Compound	Symmetry	System	Theory	Remark	Result	expt.
SiO2	C222_1, orthorhombic	-	DFT (r2SCAN)	-	longest distance from O to its first shell of neighbours 1.614 Å	-
V6PtPd	P4/mmm	-1% biaxial strain in the (001) plane	MACE-MPA-0 (machine-learned potential)	-	volume 13.7 Å³ per atom	-
Zn4S3Se	P3m1, trigonal	+2% axial strain in the [0001] direction	Stillinger-Weber (force field)	-	volume 20.7 Å³ per atom	-
MoTaS2Se2	P-6m2, hexagonal	with the lattice vectors of MoReS2Se2	DFT (PBE)	-	density of states at the Fermi level 0.469 states/eV per atom	-
WMoS2Se2	Pm	-1% biaxial strain in the (001) plane	GFN1-xTB (tight binding)	doubtful	mean electron mass 0.89 electron masses	-
WS2	P6_3/mmc, hexagonal	under biaxial strain of +2.4% in the (0001) plane	PET-MAD-S 1.6+D3(BJ) (machine-learned potential)	-	lowest optical phonon at the zone centre (negative if imaginary) 22.46 cm⁻¹	-
LuSiGeNbO8	I-4m2, tetragonal	-	DFT (PBEsol)	-	hole mass (harmonic mean over directions) 3.984 m_e	-
PdTe2	Pa-3	-	MACE-MPA-0 (machine-learned potential)	-	shear modulus (Hill average) 22.69 GPa; Young's modulus (Hill average) 60.11 GPa; elastic constant C11 90.49 GPa; elastic constant C12 40.45 GPa; elastic constant C44 21.25 GPa; Poisson's ratio (Hill average) 0.325	-
Sr3LaTaAl3O12	Amm2, orthorhombic	-	vdW-DF-C09	-	volume 11.5 Å³ per atom	-
Ti4HfCN4	R3m, rhombohedral	under biaxial strain of -2.25% in the (0001) plane	AM05	-	density of states within about 0.2 eV of the Fermi level 0.336 states/eV per atom	-
WHf4C5	R-3m, rhombohedral	-	DFT (PBEsol)	-	density of states within about 0.2 eV of the Fermi level 0.203 states/eV per atom	-
Y3Sc3GaN7	R3m, rhombohedral	-	SCAN	-	hole mass (harmonic mean over directions) 0.527 m_e	-
SnSi3C4	P3m1, trigonal	+2.25% biaxial (0001) strain at constant perpendicular cell length	DFT (LDA)	-	theoretical band gap 1.26 eV	-
coloradoite (HgTe)	-	+1.6% axial strain in the [001] direction	DFT (r2SCAN)	-	volume 35.6 Å³ per atom	unstrained HgTe (F-43m): volume 33.70 Å³/atom (diffraction)
HfTa2Nb2C5	R3m, rhombohedral	-	rVV10	-	density of states within about 0.2 eV of the Fermi level 0.291 states/eV per atom	-
spinel MgGa2O4	-	-3% biaxial (001) strain at constant perpendicular cell length	HSE06@PBE	-	theoretical smallest direct gap 5.496 eV	-
ZnTe	F-43m	-	DFT (LDA)	-	bulk modulus 55 GPa	bulk modulus 50.9 GPa
Ta2Se5	Pmmn	-	HSE06@PBE	-	theoretical band gap 1.37 eV	-
Mn5Fe5B4Si2	Cm, monoclinic	-	DFT (PBEsol)	-	energy of formation -0.45 eV per atom	-
NaAgO	F-43m, cubic	under biaxial strain of -1% in the (001) plane	PBE0	-	theoretical smallest direct gap 0.832 eV	-
NaKGeF6	F-43m, cubic	-	DFT (PBEsol)	-	mean electron mass 0.66 electron masses	-
MgScS2I	I-4m2	-0.75% biaxial strain in the (001) plane	DFT (r2SCAN)	-	theoretical smallest direct gap 2.548 eV	-
Ru5Pt3	P-6m2	+1.6% biaxial strain in the (0001) plane	DFT (r2SCAN)	-	strain normal to the (0001) plane -1.294 %	-
Y4MgZnS8	F-43m, cubic	at 0.5 GPa	MACE-MPA-0 (machine-learned potential)	-	volume 24.3 Å³ per atom	-